Calculated properties

Formula & Space group & Case & Functional & Remark & Result & experiment \\
\hline
GeSi2O6 & C2 & - & DFT-PBE & - & lattice parameter a 8.801 angstrom; unit-cell parameter b 5.000 angstrom; lattice parameter c 5.586 angstrom; volumetric mass density 3.037 g/cc; average nearest-neighbor distance ⟨dNN⟩ 1.656 angstrom; mean interatomic distance between germanium and its 4 nearest neighbouring atoms 1.768 angstrom & - \\
CaGe2 & P63mc & - & DFT-PBEsol & - & lattice parameter a 3.993 angstrom; lattice parameter c 10.04 angstrom; volumetric mass density 4.438 g/cc; average nearest-neighbor distance ⟨dNN⟩ 2.684 angstrom; minimum nearest-neighbour distance 2.542 angstrom & - \\
CsRbH2 & R-3m, No. 166 & - & DFT-PBEsol & - & lattice parameter a 4.284 angstrom; lattice parameter c 21.16 angstrom & - \\
InGa2Al3N6 & Cm, No. 8 & - & DFT-PBE & - & lattice parameter a 16.87 angstrom; unit-cell parameter b 3.222 angstrom; lattice parameter c 5.221 angstrom; volumetric mass density 4.906 g/cc; average nearest-neighbor distance ⟨dNN⟩ 1.933 angstrom; lattice angle β of the conventional cell 90.06 deg & - \\
GaAl3P4 & P1, No. 1 & - & DFT-r2SCAN & - & lattice parameter a 3.867 angstrom; unit-cell parameter b 6.695 angstrom; lattice parameter c 6.696 angstrom & - \\
WC-type vanadium nitride & - & - & DFT-PBE & - & lattice parameter a 2.742 angstrom; lattice parameter c 2.648 angstrom; volumetric mass density 6.254 g/cc; average nearest-neighbor distance ⟨dNN⟩ 2.064 angstrom; minimum nearest-neighbour distance 2.064 angstrom & VN (Fm-3m): density 6.1 g/cm³ (300 K) \\
Cd2AsCl & P3m1, No. 156 & Cu-for-Cd substitution (3-fold site), with 12.5% copper and -1.2% equibiaxial strain parallel to (0001) in the ordered crystal's frame & DFT-PBE & - & lattice parameter a 4.454 angstrom; lattice parameter c 7.171 angstrom; ⟨dNN⟩ (dopant site, 3-fold coordination) 2.373 angstrom; ΔV/V (per-atom volumes) 0.016 % & - \\
wolframite nickel tungstate & - & - & DFT-PBE & - & lattice parameter a 4.615 angstrom; unit-cell parameter b 5.713 angstrom; lattice parameter c 4.964 angstrom; volumetric mass density 7.779 g/cc; average nearest-neighbor distance ⟨dNN⟩ 1.897 angstrom; lattice angle β of the conventional cell 90.11 deg & a = 4.599, c = 4.907 Å (monoclinic wolframite, diffraction, on the paper's own axes) \\
Al5PAs4 & I-4m2, No. 119 & - & DFT-PBEsol & - & lattice parameter a 3.990 angstrom; lattice parameter c 28.14 angstrom; volumetric mass density 3.451 g/cc; average nearest-neighbor distance ⟨dNN⟩ 2.436 angstrom; minimum nearest-neighbour distance 2.395 angstrom & - \\
CsBaI3 & Pnma & - & DFT-r2SCAN & - & lattice parameter a 9.326 angstrom; unit-cell parameter b 5.335 angstrom; lattice parameter c 20.42 angstrom; volumetric mass density 4.256 g/cc; average nearest-neighbor distance ⟨dNN⟩ 3.540 angstrom; minimum nearest-neighbour distance 3.423 angstrom & CsBaI3 (phase not stated): density 4.8 g/cm³ (single crystal, Eu-doped) \\
WMo2TaN4 & P-6m2, No. 187 & - & DFT-r2SCAN & - & lattice parameter a 2.869 angstrom; lattice parameter c 11.49 angstrom & - \\
Ru2Cl3Br3 & Amm2, No. 38 & Fe-for-Ru substitution, sublattice concentration 1/8 & rVV10 & - & lattice parameter a 5.852 angstrom; unit-cell parameter b 10.81 angstrom; lattice parameter c 6.255 angstrom; ⟨dNN⟩ (dopant site, 6-fold coordination) 2.493 angstrom; ΔV/V (per-atom volumes) 0.449 % & - \\
HfNbCN & R3m, No. 160 & Cl-for-C substitution, sublattice concentration 1/7 & DFT-r2SCAN & - & lattice parameter a 3.231 angstrom; lattice parameter c 15.84 angstrom; ⟨dNN⟩ (dopant site, 6-fold coordination) 2.550 angstrom; ΔV/V (per-atom volumes) 3.598 % & - \\
TaNbTc2 & Fm-3m, No. 225 & - & DFT-PBE & - & lattice parameter a 6.368 angstrom; volumetric mass density 12.08 g/cc; average nearest-neighbor distance ⟨dNN⟩ 2.757 angstrom; minimum nearest-neighbour distance 2.757 angstrom & - \\
La2Mn3AuSi4 & C222, No. 21 & - & DFT (LDA) & - & lattice parameter a 5.739 angstrom; unit-cell parameter b 5.741 angstrom; lattice parameter c 10.16 angstrom & - \\
tetragonal tungsten disilicide & - & As-for-Si substitution, 10% As substitution & DFT-PBE & - & lattice parameter a 3.246 angstrom; lattice parameter c 7.928 angstrom; ⟨dNN⟩ (dopant site, 10-fold coordination) 2.679 angstrom; ΔV/V (per-atom volumes) 1.789 % & - \\
SrLa & - & thin (11-20)-oriented layer, ~8 Å thick & DFT-PBEsol & - & lattice parameter a 6.443 angstrom; unit-cell parameter b 6.671 angstrom; average nearest-neighbor distance ⟨dNN⟩ 3.552 angstrom; z_max − z_min of the atomic positions 6.374 angstrom & - \\
Pt2GeSi & Pmc2_1, No. 26 & - & DFT (LDA) & - & lattice parameter a 3.638 angstrom; unit-cell parameter b 5.969 angstrom; lattice parameter c 5.626 angstrom & - \\
MgCdS2 & P3m1, No. 156 & Se-for-S substitution (next to 1 Cd and 3 Mg), sublattice concentration 1/18 & DFT-r2SCAN & - & lattice parameter a 4.102 angstrom; lattice parameter c 6.642 angstrom; ⟨dNN⟩ (dopant site, 4-fold coordination) 2.583 angstrom; ΔV/V (per-atom volumes) 0.784 % & - \\
B12GeC2 & Cm, No. 8 & Zn-for-B substitution (site 2 of 8), sublattice concentration 1/24 & DFT-PBEsol & - & lattice parameter a 9.111 angstrom; unit-cell parameter b 5.769 angstrom; lattice parameter c 5.626 angstrom; ⟨dNN⟩ (dopant site, 6-fold coordination) 2.164 angstrom; ΔV/V (per-atom volumes) 3.417 % & - \\
MnP-type platinum silicide & - & - & DFT-PBE & - & lattice parameter a 5.648 angstrom; unit-cell parameter b 3.639 angstrom; lattice parameter c 5.982 angstrom & a = 5.595, b = 3.603, c = 5.932 Å (diffraction, on the paper's own axes) \\
H4FeMnO4 & P2/m, No. 10 & - & rVV10 & not the ground state & lattice parameter a 4.584 angstrom; unit-cell parameter b 3.319 angstrom; lattice parameter c 5.766 angstrom & - \\
CdHgTe2 & P-4m2, No. 115 & Se-for-Te substitution, sublattice concentration 1/16 & DFT-r2SCAN & - & lattice parameter a 4.628 angstrom; lattice parameter c 6.531 angstrom; ⟨dNN⟩ (dopant site, 4-fold coordination) 2.707 angstrom; ΔV/V (per-atom volumes) -1.163 % & - \\
zinc metavanadate (ZnV2O6) & C2, No. 5 & - & DFT-PBEsol & - & lattice parameter a 9.819 angstrom; unit-cell parameter b 3.603 angstrom; lattice parameter c 6.737 angstrom & - \\
TlSbO2 & P4mm, No. 99 & (001) biaxial strain ε∥ = -2.25%, ordered-cell indexing & rev-vdW-DF2 & - & lattice parameter a 3.715 angstrom; lattice parameter c 5.396 angstrom & - \\
CdPSe3 & R-3, No. 148 & - & rev-vdW-DF2 & - & lattice parameter a 6.563 angstrom; lattice parameter c 20.07 angstrom; volumetric mass density 5.061 g/cc; average nearest-neighbor distance ⟨dNN⟩ 2.341 angstrom; mean interlayer d-spacing 6.690 angstrom & a = 6.49 Å (rhombohedral), density 5.2 g/cm³ (rhombohedral, calculated from X-ray cell) \\
Cu2FeSnS4 & Fmm2 & Sb substituting for Sn, 1 in 4 & DFT-PBE & - & lattice parameter a 7.763 angstrom; unit-cell parameter b 7.769 angstrom; lattice parameter c 10.71 angstrom; ⟨dNN⟩ (dopant site, 4-fold coordination) 2.594 angstrom; ΔV/V (per-atom volumes) 0.694 % & - \\
β-InSe & P63/mmc & - & PBE+D3(BJ) & - & lattice parameter a 4.020 angstrom; lattice parameter c 16.71 angstrom; volumetric mass density 5.503 g/cc; average nearest-neighbor distance ⟨dNN⟩ 2.655 angstrom; mean interlayer d-spacing 8.355 angstrom & a = 4.005, c = 16.66 Å (beta polytype, hexagonal, single crystal, X-ray diffraction), density 5.55 g/cm³ (hexagonal) \\
InAl2As3 & P3m1, No. 156 & Pb-for-Al substitution (site 1 of 2), in-plane biaxial strain of -1%, (0001) orientation (pseudocubic {111}), 1-in-8 substitution & DFT-PBEsol & - & lattice parameter a 4.069 angstrom; lattice parameter c 10.33 angstrom; ⟨dNN⟩ (dopant site, 4-fold coordination) 2.735 angstrom; ΔV/V (per-atom volumes) 2.062 % & - \\
GaAl2N3 & P-3m1, No. 164 & C-for-N substitution (site 4 of 4), sublattice concentration 1/24 & DFT-PBE & - & lattice parameter a 2.924 angstrom; lattice parameter c 14.43 angstrom; ⟨dNN⟩ (dopant site, 6-fold coordination) 2.110 angstrom; ΔV/V (per-atom volumes) 0.474 % & - \\
Cs2YAgCl6 & Fm-3m, No. 225 & Zn-for-Ag substitution, sublattice concentration 1/4 & DFT-PBEsol & - & lattice parameter a 10.57 angstrom; ⟨dNN⟩ (dopant site, 6-fold coordination) 2.677 angstrom; ΔV/V (per-atom volumes) 0.130 % & - \\
FeCo2Ni & P4/mmm & Zn substituting for Ni, 25% Zn & DFT-PBE & - & lattice parameter a 3.556 angstrom; lattice parameter c 3.547 angstrom; ⟨dNN⟩ (dopant site, 12-fold coordination) 2.534 angstrom; ΔV/V (per-atom volumes) 1.248 % & - \\